First-principles data

Formula  Space group  Case  Functional  Remark  Result  measured
Zn(OH)F  P3m1  compare: structure  LDA  -  volume in the local-density approximation 9.03 Å^3/atom; E<sub>f</sub> (LDA) -1.837 eV atom⁻¹  Zn(OH)F (Pnma): volume 9.38 Å³/atom (diffraction)
Fe<sub>2</sub>NiPd<sub>4</sub>Au  #123  -  r²SCAN  the magnetic order is undecided  largest local moment 3.51 μ_B; saturation magnetic polarisation J<sub>s</sub> 0.93 T; spin polarization ratio at the Fermi energy (absolute value) 58 %; energy advantage of parallel spin alignment over the best alternative arrangement 1 meV per magnetic atom  -
KF<sub>2</sub>  #139  -  r2SCAN+rVV10  -  bulk modulus B<sub>0</sub> 26 GPa  -
molybdenum ferrite  #88  -  r2SCAN+U  -  largest local moment 3.44 μ_B; saturation magnetic polarisation J<sub>s</sub> 0.86 T; energy advantage of parallel spin alignment over the best alternative arrangement -98 meV per magnetic atom  Fe2MoO4 (inverse spinel, Fd-3m): saturation moment per atom 0.0257 μB (0 K)
rhodium vanadate  #13  -  r²SCAN  -  formation energy per atom -1.82 eV atom⁻¹  -
Cs2AuTl  Fm-3m  -  PBE  -  total magnetic moment per atom 0.00 μB/atom  -
EuGdLuO<sub>4</sub>  #36  -  r²SCAN  -  cell volume per atom 14.5 Å^3/atom  -
chalcopyrite-type CuPN<sub>2</sub>  -  -  HSE06  -  formation energy per atom -0.26 eV atom⁻¹  -
CrTiF5  C2/c  -  r2SCAN+U  -  formation energy per atom -3.25 eV atom⁻¹  -
lead iodide  #137  -  PBE  -  total magnetic moment per atom 0.00 μB/atom  -
tavorite-type lithium vanadium fluorophosphate  -  -  r2SCAN+U  -  theoretical gravimetric energy density (Li-ion cathode) 596 Wh/kg  -
rubidium perchlorate  #164  -  DD-r2SCANH with spin-orbit coupling  -  calculated E<sub>gap</sub> 11.38 eV  -
K<sub>2</sub>CuTaS<sub>4</sub>  #5  -  r2SCAN+rVV10  -  calculated E<sub>gap</sub> 2.47 eV  -
Pt<sub>2</sub>Ga  #62  -  PBE  -  modulus of rigidity (G) 46.3 GPa; modulus of elasticity 129 GPa  -
TlV(SO<sub>4</sub>)<sub>2</sub>  #12  -  r2SCAN+U  the magnetic order is undecided  total magnetic moment per atom 0.00 μB/atom  -
SrICl  #189  -  r2SCAN+rVV10  -  bulk modulus B<sub>0</sub> 36 GPa  -
Sr<sub>2</sub>FeRuO<sub>6</sub>  #87  -  r2SCAN+U  -  total magnetic moment per atom 0.00 μB/atom  -
(N<sub>3</sub>S<sub>4</sub>)(NO<sub>3</sub>)  #8  -  r2SCAN+D4  -  formation energy per atom 0.19 eV atom⁻¹  -
SrZn<sub>2</sub>Ge<sub>2</sub>  #139  -  r²SCAN  -  ρ 5.96 g/cc; formation energy ΔE<sub>cp</sub> relative to the most competing phases -15 meV per atom; E<sub>coh</sub> per atom 2.92 eV atom⁻¹; Fermi-level density of states 0.17 per eV per atom  -
MnPd2F6  P312  -  r2SCAN+U  -  total magnetic moment per atom 0.00 μB/atom  -
AgNS<sub>2</sub>O<sub>4</sub>F<sub>2</sub>  #5  -  r²SCAN  -  ρ 3.27 g/cc; formation energy ΔE<sub>cp</sub> relative to the most competing phases 128 meV per atom; E<sub>coh</sub> per atom 3.73 eV atom⁻¹  -
CoSbSe<sub>2</sub>S  #62  -  HSE06  -  calculated minimum direct band gap 1.31 eV  -
calcium indium sulfide  #164  -  HSE06  -  cell volume per atom 26.9 Å^3/atom  CaIn2S4 (Fd-3m): volume 22.33 Å³/atom (diffraction)
AgCoF<sub>5</sub>  #83  -  r2SCAN+U  -  formation energy per atom -1.72 eV atom⁻¹  -